DFT results

* 2H-CuGaO$_2$, under biaxial strain of -1% in the (0001) plane: GGA-PBE lowest optical phonon at the zone centre (negative if imaginary) 52.09 cm⁻¹
* TaWMoNi (#216): GGA-PBE volume 15 Å³ per atom
* AlBN$_2$ (#156): GGA-PBE calculated band gap 4.2 eV
* Zr$_3$Mn (#123): GGA-PBE density of states within about 0.2 eV of the Fermi level 1.322 states/eV per atom, mean Fermi velocity 2.991 10⁵ m/s
* rammelsbergite (NiAs2) (Pnnm), +1.2% uniaxial strain along [010]: PET-OMat-S (machine-learned potential) volume 17 Å³ per atom [experimental value: unstrained NiAs2 (Pnnm): volume 16.29 Å³/atom (diffraction)]
* Al$_4$P$_3$As (#38): AM05 mean electron mass 0.30 electron masses
* ZrS$_2$, isolated sheet: DFT-LDA electron affinity 5.6 eV
* GaSBr, isolated sheet: HSE electron affinity 4.4 eV
* cubic Rb$_2$KScF$_6$: GGA-PBE (remark: doubtful) hole mass (harmonic mean over directions) 5.602 m_e
* ScInSe2Te (R3m): DFT-LDA (remark: doubtful: the gap is so narrow that the bands may be crossed or inverted) calculated smallest direct gap 1.136 eV
* W4Se5Te3 (P3m1): rev-vdW-DF2 density 9.300 g/cm³, mean distance to the nearest neighbour 2.623 Å, lattice constant a 3.383 Å, lattice constant c 27.25 Å, mean distance from the W site to its 6 nearest neighbours 2.633 Å
* BaTe$_2$ (#140), under biaxial strain of +1% in the (001) plane: r²SCAN volume 40 Å³ per atom